DFT results

formula  space group  system  experiment  method  remark  result
AgBS2  C2/c  -  -  HSE06+D3  -  theoretical band-gap energy 2.70 eV
hcp Ar  P63/mmc  at 8 GPa  Ar (Fm-3m) at ambient pressure: band gap = 14.2 eV (exciton series limit in absorption and reflection)  r²SCAN+D3(BJ)  -  theoretical minimum direct band gap 10.57 eV
MoNbSi6W  Fmm2  -  -  TM  -  V/N 13.6 Å3/atom
Al3Co4Fe  P4/mmm  -  -  HSE12s  -  theoretical band-gap energy 0.00 eV
Y2In2S  R-3m  +2% biaxial strain in the (0001) plane, other dimensions held  -  GGA-PBEsol  -  wavenumber of the lowest-lying optical phonon at the Brillouin zone centre (negative if imaginary) 44.73 cm^-1
Cd2PbTe3  Pmn21  -  -  GGA-PBEsol  -  theoretical minimum direct band gap 1.312 eV
BeOsSi  I4mm  -  -  MACE-MPA-0 (machine-learned potential)  without LO-TO splitting  maximum zone-center phonon frequency (no LO-TO splitting) 523 cm^-1
SrNiRuGe2  I-4m2  +3% biaxial strain in the (001) plane  -  r²SCAN+rVV10  -  V/N 18.7 Å3/atom
Mg2Pt3Zr  P4/mmm  -  -  GGA-PBEsol  -  basal-plane Drude plasma energy ħω_p 5.178 eV; c-axis Drude plasma frequency 5.597 eV; direction-averaged resistivity scaling figure of merit (ρ_0λ) 11.68 10⁻¹⁶ Ω m²; product of resistivity and electron mean free path in the ab plane 11.14 10⁻¹⁶ Ω m²; ρλ product along [001] 12.93 10⁻¹⁶ Ω m²; polycrystalline Poisson's ratio ν (Hill average) 0.339
CaMgSe2  P4/mmm  -  -  HSE06  -  theoretical minimum direct band gap 2.275 eV; m_h* (harmonic average over directions) 0.355 mₑ
BiCuO4  Cmmm  -0.5% biaxial strain in the (001) plane  -  HISS  doubtful: it relaxed to a cell whose proportions differ from the given one's by over 8%  wavenumber of the lowest-lying optical phonon at the Brillouin zone centre (negative if imaginary) -448.3 cm^-1
CCu6Mg2  Fm-3m  -  -  HSE06  -  V/N 12.7 Å3/atom
HfN6Nb5  P-6m2  -  -  r²SCAN  -  density of states within about 0.4 eV of the Fermi energy 0.224 states/eV per atom
TiNbVBi  I4/mmm  +1% biaxial strain in the (100) plane, other dimensions held  -  LDA  -  theoretical band-gap energy 0.00 eV
AlClS  P3m1  +0.5% uniaxial strain along [1-100]  -  rVV10  -  V/N 23.6 Å3/atom
Ta2W2Mo  I4mm  +2% uniaxial strain along [100]  -  SevenNet-l3i5 (machine-learned potential)  without LO-TO splitting  maximum zone-center phonon frequency (no LO-TO splitting) 202 cm^-1